First-principles data

Task: estimate the LDA result for trigonal Co1 Ni1 Si6 Ti1 (P3m1) (under uniaxial strain of +1% in the [11-20] direction).
Answer: electronic density of states near the Fermi level (within about 0.2 eV) 0.272 states/eV per atom

Q: What does EAM (force field) give for orthorhombic ordered W0.5Mo0.5 (Cmme)?
A: The bulk elastic modulus is 290 GPa.

Q: What does PET-OMat-S (machine-learned potential) give for cubic Mg3 Sn1 (Pm-3m)?
A: The bulk elastic modulus is 43 GPa.

Task: estimate the PBEsol result for monoclinic Ge1 Ni3 Pd1 Si3 (Pm) (pressurized to 16 GPa).
Answer: electronic density of states near the Fermi level (within about 0.2 eV) 0.294 states/eV per atom

Task: estimate the MACE-MPA-0 (machine-learned potential) result for tetragonal tricadmium silicate (P4/nmm).
Answer: E_f -1.81 eV per atom

Task: estimate the mBJ result for monoclinic La1 Nb1 O8 Ta1 Y1 (P2).
Answer: hole effective mass (harmonic mean over directions) 2.610 mₑ

Q: What does PBEsol give for hexagonal ordered CdSe0.5Te0.5 (P-6m2) (pressurized to 6 GPa)?
A: The electronic density of states near the Fermi level (within about 0.2 eV) is 0.158 states/eV per atom and the average electron speed at the Fermi level is 4.290 10⁵ m/s.

Task: estimate the PBEsol result for hexagonal Ga1 N6 Y5 (P-6m2).
Answer: E_f -1.44 eV per atom

Q: What does PBE give for CdZn3O4 (Amm2)?
A: The polycrystalline transverse sound velocity is 2.291 km/s and the Debye temperature from elastic constants is 318.6 K.

Task: estimate the PW91 result for cubic ordered Hf0.75Ti0.25N (Pm-3m) (at the lattice parameters of Hf3ZrN4).
Answer: calculated energy gap 0.00 eV

Task: estimate the GW (G₀W₀@PBE) result for wurtzite boron phosphide (ε_biax = -0.5% in the (0001) plane).
Answer: calculated minimum direct band gap 3.643 eV
Measurements on BP (F-43m) find a smallest direct gap of 4.25 eV (film, photo- and electroreflectance).

Task: estimate the HSE06@PBE result for wurtzite magnesium telluride (ε_biax = +0.75% in the (0001) plane).
Answer: calculated minimum direct band gap 3.049 eV
Experiment gives unstrained MgTe (β, wurtzite, P63mc) a band gap of 3.49 eV (direct).

Q: What does r²SCAN give for SnZr3Ge4 (P-43m) (remark: doubtful)?
A: The electronic density of states near the Fermi level (within about 0.2 eV) is 0.155 states/eV per atom.

Task: estimate the r²SCAN result for trigonal Ga2 O6 Sc1 Y1 (P-3m1) (at the lattice parameters of YScAl2O6).
Answer: mean nearest-neighbour (NN) spacing 1.947 angstrom and mean distance between the gallium site and the 5 closest atoms 1.908 angstrom

Q: What does PBE give for orthorhombic Co1 Mn1 Ni2 (Pmmm) (+1.5% axial strain along [010] at fixed cross-section)?
A: The calculated energy gap is 0.00 eV.

Q: What does PBE0@PBE give for monoclinic Al2 Nb1 O8 Ta1 (Cm)?
A: The calculated energy gap is 6.38 eV.